monoclinic CoAsO4 [C2/m] by HSE06+D3(BJ) → bulk modulus 93 GPa
Pd5AgSe [P4/mmm] by PET-OMat-S (machine-learned potential) → lowest optical phonon at the zone centre (negative if imaginary) 78.08 cm⁻¹
rhombohedral LaAlPAs [R3m] by DFT-PBEsol → calculated smallest direct gap 1.202 eV
HgZn3SeTe3 [Amm2] by PET-MAD-S 1.6 (machine-learned potential) (remark: without LO-TO splitting) → highest zone-center phonon frequency 181 cm-1
rhombohedral BaRh2Sn [R-3m] by hybrid DFT (HSE06) → volume 24.5 Å³/atom
orthorhombic Zn2SnO4 [Cmmm] by r2SCAN-L → calculated smallest direct gap 0.985 eV
cubic Y3ScO [Pm-3m] by MS2 → density of states within about 0.2 eV of the Fermi level 1.294 states/eV per atom
hexagonal RbSrCO3F [P-6m2] by DFT (r2SCAN) → density 3.589 g/cm³, mean distance to the nearest neighbour 1.851 Å, lattice constant a 5.298 Å, lattice constant c 4.799 Å, mean distance from the Rb site to its 9 nearest neighbours 3.005 Å; vs experiment: a = 5.3, c = 4.79 Å (293 K, diffraction)